Calculations on BaO2Zn (Pnma) with DFT-PBEsol yield a calculated widest gap near the Fermi level of 2.384 eV and a calculated gap between filled and empty levels of 2.384 eV.
Calculations on a C-for-As substitution in Al3AsBP3 (Pmm2) (on 1 of 4 sublattice sites) with DFT-HSE06 yield a calculated widest gap near the Fermi level of 1.341 eV and a calculated gap between filled and empty levels of 0.000 eV.
With DFT-PBEsol, we obtain for P substituting for Se in CdZn5SeTe5 (P3m1) (1 in 4) a calculated widest gap near the Fermi level of 1.064 eV and a calculated gap between filled and empty levels of 0.000 eV.
With r2SCAN+D4, we obtain for HgSe (Pnma) a calculated widest gap near the Fermi level of 0.430 eV and a calculated gap between filled and empty levels of 0.430 eV. Measurements on HgSe (F-43m) find a band gap of 0.0 eV (zero-gap material).
Calculations on a Te-for-Se substitution (next to 2 Cd and 2 Zn) in CdSe4Zn3 (Amm2) (on 1 of 16 sublattice sites) with DFT-HSE06 yield a calculated widest gap near the Fermi level of 1.791 eV and a calculated gap between filled and empty levels of 1.791 eV. As measured, CdSe4Zn3 (alloy, F-43m) has a band gap of 2.46 eV (film, 15 K, photoluminescence).
With DFT-HSE06, we obtain for a Mn-for-Ga substitution in hexagonal GaO3Y (P6_3cm) (on 1 of 6 sublattice sites) a calculated widest gap near the Fermi level of 3.595 eV, a calculated gap between filled and empty levels of 3.595 eV, a net spin moment of the cell of 4 μB and a largest spin moment on one atom of 3.434 μB.
With r2SCAN+D3(BJ), we obtain for a S-for-O substitution (2-fold site) in H4O4P2Zn (Pmma) (on 1 of 16 sublattice sites) a calculated widest gap near the Fermi level of 3.996 eV and a calculated gap between filled and empty levels of 3.996 eV.
Calculations on a neutral H interstitial in LaPO4 (P21/c) (24-atom cell) with DFT-r2SCAN yield a calculated widest gap near the Fermi level of 3.980 eV and a calculated gap between filled and empty levels of 1.278 eV. Experiment gives undoped LaPO4 (P21/c) an optical gap of 8.0 eV (host exciton creation energy near 10 K).